{"compound": "CaPtF6 (calcium hexafluoroplatinate(IV))", "space_group": "R-3", "method": "r2SCAN", "volume per atom [Å3/atom]": 15, "expt.": "volume = 14.64 Å³/atom (diffraction)"}
{"compound": "TlPrHgTe3", "space_group": "P63mc", "method": "HSE06", "remark": "4f levels left out", "computed minimum direct band gap [eV]": 1.17}
{"compound": "CrMo", "space_group": "Pm-3m", "method": "PBE", "modulus of rigidity (G) [GPa]": 112, "elastic modulus (E) [GPa]": 294}
{"compound": "UCd2F8", "space_group": "I-42m", "method": "r²SCAN+U", "volumetric mass density [g cm⁻³]": 6.30}
{"compound": "TiIn2Br6", "space_group": "P4/mnc", "method": "r2SCAN", "volume per atom [Å3/atom]": 31}
{"compound": "Co4MnLiSi2", "space_group": "I41/amd", "method": "r2SCAN", "volume per atom [Å3/atom]": 10}
{"compound": "(H3O)Cl3·H2O", "space_group": "Cm", "method": "r2SCAN", "volume per atom [Å3/atom]": 14}
{"compound": "NiMnAs", "space_group": "P63mc", "method": "r2SCAN", "volume per atom [Å3/atom]": 14}
{"compound": "FeMn3GeAs", "space_group": "P4mm", "method": "r2SCAN", "volumetric mass density [g cm⁻³]": 7.24, "E_coh [eV/atom]": 3.64, "density of states at the Fermi level [per eV per atom]": 0.521}
{"compound": "BeKP", "space_group": "C2/m", "method": "r²SCAN+rVV10", "total magnetic moment per atom [μB per atom]": 0.0}
{"compound": "CaLiF3", "space_group": "R3c", "method": "HSE06", "computed minimum direct band gap [eV]": 9.57}
{"compound": "Rb2Al2Se3S", "space_group": "P1", "method": "DD-r²SCANH with spin-orbit coupling", "computed electronic band gap [eV]": 5.0}